trigonal In3AlPAs3 [P3m1], V_In[0] (site 1 of 3), cell size N_atoms = 32 | PBE+D3(BJ) (remark: doubtful) | net magnetic moment of the simulation cell (spin only) 0.921 μ_B
monoclinic TaNb4Ru5 [C2/m] | r²SCAN | DOS within ~0.2 eV of E_F 0.668 states/eV per atom
MnFePd3Ni3 [P-4m2], neutral Ni vacancy (next to 4 Fe, 4 Ni and 4 Pd), 32-atom cell | PBEsol | DOS within ~0.4 eV of E_F 0.769 states/eV per atom | spin polarization around the Fermi energy -30.74 % | maximum local spin moment 3.682 μ_B
rhombohedral SnSi4C5 [R3m], N_C (site 4 of 5), substituted fraction x = 1/15 | GFN1-xTB (tight binding) | calculated max. energy gap near E_F 1.599 eV | calculated occupied-unoccupied gap 0.000 eV
rock-salt NaCl [Fm-3m], (110) surface, 16.1 Å film | HSE06@PBE | ionisation energy 7.31 eV; vs experiment: NaCl (Fm-3m): ionisation energy = 9 eV
fcc Fe [Fm-3m] | SevenNet-0 (machine-learned potential) | V/N 10.7 Å^3/atom; vs experiment: volume = 11.58 Å³/atom (diffraction)
Pt2Al3 [P-3m1], (10-10) surface, 3.6 Å film | rSCAN (remark: doubtful: it includes the strain energy of another functional's geometry) | surface energy per unit area 2.01 J m-2
Mg5Al3 [C2], Cd substituting for Mg (site 3 of 3), 20% Cd | LDA | DOS within ~0.4 eV of E_F 0.402 states/eV per atom
tetragonal ThAgPO [P4/nmm], (100) surface, slab thickness = 9.9 Å | optB86b-vdW | WF 3.48 eV
cubic VNiSi [F-43m], (110) surface, slab thickness = 3.9 Å | PBE | WF 4.38 eV
In2SeS, Sb_Se in a sheet, 25% Sb doping | PBE (remark: doubtful) | WF 5.84 eV
rhombohedral Mo2As2O [R-3m], (0001) surface, slab thickness = 12.6 Å | r²SCAN | DOS within ~0.2 eV of E_F 0.838 states/eV per atom
cubic SrPb3 [Pm-3m] | PBEsol (remark: doubtful: it includes the strain energy of another functional's geometry) | ΔE_f -0.38 eV atom⁻¹
Ta5MoN6 [P-31m], neutral Mo-on-Ta antisite (site 2 of 3), 36-atom cell, from the pure elements | PBE | E_form 0.99 eV
collapsed tetragonal Ca122, (101) surface, slab thickness = 11.0 Å | PBE (remark: doubtful) | WF 4.55 eV; vs experiment: CaFe2As2 (122-type iron arsenide, I4/mmm): work function = 2.7 eV ((001) face, photoemission spectroscopy)
tetragonal BaZnPF [P4/nmm] | PBE | V/N 20.9 Å^3/atom; vs experiment: volume = 20.42 Å³/atom (293 K, diffraction)
trigonal Cu2InGaO4 [P-3m1] | PBEsol (remark: doubtful) | direction-averaged optical dielectric constant 5.712 | n_avg (long-wavelength limit, mean over directions) 2.390
rhombohedral Lu4ScGaAl2O12 [R3] | LAK | calculated band gap 4.80 eV
Al3GaAs4 [P-43m] | HSE06 | calculated band gap 1.70 eV; vs experiment: Ga0.25Al0.75As (alloy, F-43m): band gap = 2.0 eV (300 K, indirect, Schottky barrier photoresponse)
orthorhombic WMo3S6Se2 [Pmm2], Bi_Se, substituted fraction x = 1/4 | LDA (remark: doubtful) | net magnetic moment of the simulation cell (spin only) 0.004 μ_B | maximum local spin moment 0.000 μ_B
MgAgAs-type YAuPb | MACE-MPA-0 (machine-learned potential) | V/N 26.9 Å^3/atom; vs experiment: volume = 25.39 Å³/atom (diffraction)
zinc-blende GaAs [F-43m], (110) surface, 4.1 Å film | optB88-vdW | CBM depth below vacuum 3.95 eV; vs experiment: electron affinity = 4.07 eV (single crystal, (110) face, photoelectric threshold minus gap)
tetragonal MgZnO2 [P-4m2], Ag_Mg, substituted fraction x = 1/8 | HSE06@PBE | calculated max. energy gap near E_F 1.753 eV | calculated occupied-unoccupied gap 1.085 eV | net magnetic moment of the simulation cell (spin only) 1 μ_B | maximum local spin moment 0.323 μ_B; vs experiment: Mg0.5Zn0.5O (alloy): band gap = 4.5 eV (film, metastable solid solution)
ilmenite-type zinc metatitanate, (0001) surface, slab thickness = 9.2 Å | PBEsol | CBM depth below vacuum 3.36 eV
chalcopyrite silver gallium telluride, (110) surface, slab thickness = 8.9 Å | HSE06 | CBM depth below vacuum 3.68 eV
monoclinic InGaPAs [Cm], (010) surface, slab thickness = 4.1 Å | PW91 | CBM depth below vacuum 3.50 eV
rhombohedral InAlP2 [R3m], (11-20) surface, slab thickness = 4.0 Å | PBE (remark: doubtful: it includes the strain energy of another functional's geometry) | surface energy per unit area 0.58 J m-2
cubic zinc sulfide, H_i[0], 32-atom supercell, Zn-rich conditions | vdW-DF-cx (remark: doubtful: it includes the strain energy of another functional's geometry) | E_form 2.45 eV
rhombohedral InAlSe3 [R32] | MACE-MPA-0 (machine-learned potential) | ΔE_f -0.58 eV atom⁻¹
TiSiO4 [P21], (001) surface, 4.8 Å film | PBEsol | ionisation energy 6.28 eV
tetragonal Hg2TeS [P-4m2] | PBEsol+D3 | V/N 28.8 Å^3/atom
orthorhombic V2FeCo5N2 [Fmmm] | MACE-MPA-0 (machine-learned potential) | V/N 10.4 Å^3/atom